Computed values

Within DFT-r2SCAN, BaNiGa3 [Cmcm] is found to have an atomic volume of 20.9 Å^3/atom.

Within DFT-r2SCAN, monoclinic OsTl₃K₃O₈ [C2/m, No. 12] is found to have an atomic volume of 16.9 Å^3/atom.

Within DFT-r2SCAN, tetragonal ZnAuIr [P4/nmm, No. 129] is found to have an atomic volume of 15.1 Å^3/atom.

tetragonal HfSc₂P₂ [P4/mbm, No. 127] was studied in DFT-r2SCAN, where its atomic volume equals 17.9 Å^3/atom.

Within DFT-r2SCAN, monoclinic NpYBa₂O₆ [C2/m, No. 12] is found to have an atomic volume of 16.4 Å^3/atom.

Within DFT-r2SCAN, Sc2RuZn [Fm-3m] is found to have an atomic volume of 17.2 Å^3/atom.

tetragonal AuZr₂Mg [P4mm, No. 99] was studied in DFT-r2SCAN, where its atomic volume equals 21.1 Å^3/atom.

Within DFT-r2SCAN, V6CoAu [Pm-3] is found to have an atomic volume of 13.4 Å^3/atom.

Measurements on K3Sb (Fm-3m) find a volume of 38.29 Å³/atom (diffraction). Within r2SCAN+rVV10, cubic K₃Sb is found to have an atomic volume of 36.8 Å^3/atom.

Within DFT-r2SCAN, tetragonal PdIr₂Nb₃ [P4/mmm, No. 123] is found to have an atomic volume of 16.0 Å^3/atom.

triclinic CrRa₂N₃ [P-1, No. 2] was studied in DFT-r2SCAN, where its atomic volume equals 19.3 Å^3/atom.

Within DFT-r2SCAN, trigonal Mo₃V₈Ti [P3m1, No. 156] is found to have an atomic volume of 14.2 Å^3/atom.